Ag4Cl3Br (space group I-42m) by MACE-MPA-0 (machine-learned potential) => bulk modulus B$_{0}$ 31 GPa
SrRuTeO6 (space group P312) by MACE-MPA-0 (machine-learned potential) => mean atomic volume 14.8 Å3/atom
TiCu3 (space group Pm-3m) by r2SCAN meta-GGA (remark: without LO-TO splitting) => highest optical phonon frequency at Γ 243 1/cm
rock-salt scandium monoselenide (space group Fm$\bar{3}$m, cubic) by DFT-LDA => mean atomic volume 19.1 Å3/atom [expt.: volume 20.09 Å³/atom (diffraction)]
Mo1 Ta5 (space group Cmmm, orthorhombic) by EAM (force field) => mean atomic volume 17.6 Å3/atom
Cd2 Co1 Sn1 (space group P6$_{3}$/mmc, hexagonal) by DFT (PBEsol) (remark: without LO-TO splitting) => highest optical phonon frequency at Γ 218 1/cm
Ba1 Cu2 Ge1 S3 Se1 (space group P1, triclinic), -2% biaxial strain in the (100) plane by r2SCAN meta-GGA => E(ε) − E(0) 5.115 meV atom⁻¹, avg. in-plane stress (+ = tension) -1.810 GPa
Al1 Cu1 Nb1 Ni1 (space group P6$_{3}$mc, hexagonal) by DFT (PBEsol) => E$_{form}$ -0.30 eV/atom
Cd4 S1 Se3 (space group R3m, rhombohedral), +2% biaxial strain in the (0001) plane, other dimensions held by DFT (PBEsol) => E(ε) − E(0) 8.017 meV atom⁻¹, avg. in-plane stress (+ = tension) 2.262 GPa
Ge1 Si2 Sn2 (space group R3m, rhombohedral), -2.4% uniaxial strain along [0001] by HSE06 hybrid DFT => E(ε) − E(0) 6.334 meV atom⁻¹, longitudinal stress in uniaxial tension (+) or compression (−) -3.198 GPa
Ga6 N8 Sn1 Zn1 (space group P$\bar{4}$2m, tetragonal), on the lattice of ZnAl6SnN8 by r2SCAN meta-GGA => average nearest-neighbor distance 1.901 Å, mean distance d$_{avg}$ of the 4 nearest atoms from the Ga site 1.916 Å
Ba1 Ga3 Mg1 (space group I$\bar{4}$m2, tetragonal) by TM (remark: doubtful: the cell isn't fully relaxed) => density of states N(E) averaged over approximately E$_{F}$ ± 0.2 eV 0.350 states/eV per atom
Ag3 O1 (space group P$\bar{3}$1m, trigonal) by MS-B86bl (remark: doubtful: it includes the strain energy of another functional's geometry) => E$_{form}$ 0.03 eV/atom
BeZnSeTe (space group Pmm2), +0.5% uniaxial strain along [001] by PBEsol+U+SOC => computed minimum vertical band gap 1.324 eV
ScSnTe (space group P4/nmm), +0.5% biaxial strain in the (001) plane by DFT-LDA => mean atomic volume 23.5 Å3/atom
CaB2Se4 (space group Cccm), on the lattice of CaB2S4 by HSE06 hybrid DFT => computed electronic band gap 1.95 eV
Hg1 Mg1 Te2 (space group Cm, monoclinic) by HSE06 hybrid DFT => calculated density 5.773 g/cm^3, average nearest-neighbor distance 2.808 Å, a 15.29 Å, unit-cell parameter b 4.621 Å, unit-cell parameter c 7.941 Å, angle between the a and c axes of the conventional cell 100.2 deg
Ca3 S1 Te2 (space group I4/mmm, tetragonal) by rev-vdW-DF2 (remark: doubtful) => electron band mass 0.36 mₑ
brownmillerite-type Sr$_{2}$In$_{2}$O$_{5}$, +1% uniaxial strain along [001] by r2SCAN meta-GGA => static k value 13.0
Al3 As4 Ga1 In2 Sb2 (space group Cm, monoclinic) by MACE-MPA-0 (machine-learned potential) => mean atomic volume 27.4 Å3/atom
Hf2 Rh1 Ti3 (space group R$\bar{3}$m, rhombohedral) by SevenNet-l3i5 (machine-learned potential) => bulk modulus B$_{0}$ 128 GPa
Cs1 O2 Sc1 (space group R$\bar{3}$m, rhombohedral) by r2SCAN meta-GGA => harmonic mean of the directional hole effective masses 1.113 mₑ
β-TaNO (space group P21/c), -2% biaxial strain in the (001) plane by vdW-DF2 => computed minimum vertical band gap 2.016 eV [expt.: unstrained TaNO (P21/c): smallest direct gap 2.67 eV (powder, optical)]
MgLaYAl (space group F-43m) by r2SCAN-L => E$_{form}$ -0.30 eV/atom
Bi1 Sc3 Se4 Te2 (space group Cm, monoclinic) by rVV10 => harmonic mean of the directional hole effective masses 0.599 mₑ, Hill-averaged shear modulus G$_{H}$ 19.52 GPa, modulus of elasticity (Hill average) 49.24 GPa, Poisson's ratio (Voigt–Reuss–Hill average) 0.262
Cd1 Ge8 Mg3 (space group R$\bar{3}$m, rhombohedral) by AM05 => density of states N(E) averaged over approximately E$_{F}$ ± 0.4 eV 0.269 states/eV per atom
In2Al3Sb5 (space group I-4m2) by r2SCAN meta-GGA => mean atomic volume 31.7 Å3/atom
orthorhombic LaYO3 (space group Pnma), -1.2% biaxial strain in the (001) plane by GW (G₀W₀@PBEsol) => computed minimum vertical band gap 7.422 eV
C1 Cr3 (space group Immm, orthorhombic) by r2SCAN meta-GGA (remark: without LO-TO splitting) => highest optical phonon frequency at Γ 732 1/cm
Ge1 Si1 (space group P$\bar{4}$m2, tetragonal) by HISS => computed minimum vertical band gap 1.329 eV
chalcopyrite copper gallium disulfide, -1% uniaxial strain along [110] by DFT (PBEsol) => lowest optical-branch frequency at the BZ center (negative for an imaginary mode) 83.67 1/cm
strontium carbonate (space group Imm2, orthorhombic) by r2SCAN meta-GGA => E$_{form}$ -2.43 eV/atom [expt.: SrCO3 (strontianite, Pnma): formation enthalpy -1218.7 kJ/mol (298 K)]